Computed values

Formula  Space group  System  experiment  Functional  Volume [Å³ per atom]
AgZn3InS5  #1  -  -  PET-OMat-S (machine-learned potential)  22
BS  #225  -  -  DFT-LDA  10
CaNiF6  #148  -  -  r2SCAN meta-GGA  13
CdMg2O3  P3m1  -  -  DFT (PBEsol)  13
LaMg2As2  #12  -  -  DFT (PBEsol)  24
NbZr2  #191  -  -  r2SCAN meta-GGA  21
Pb2GeTe2F2  #115  -  -  PBEsol+SOC  25
Mo2Sn3Sb  #42  -  -  HSE06 hybrid DFT  20
HfGe  Fm-3m  -  -  DFT (PBEsol)  19
CoNi2Cd3  #123  -  -  r2SCAN meta-GGA  15
Ag5Cu3  P4/mmm  +1.5% uniaxial strain along [110]  -  EAM (force field)  15
Hf2Zr2O  #164  -  -  HSE06 hybrid DFT  19
Al3N2As  #119  -  -  r2SCAN meta-GGA  14
Sn4GeSe5  I4  -  -  HSE06 hybrid DFT  27
ZnZr  #164  -  ZnZr (Pm-3m): volume 18.56 Å³/atom (diffraction)  r2SCAN meta-GGA  20
LaZrN2  #166  -  -  optB86b-vdW  14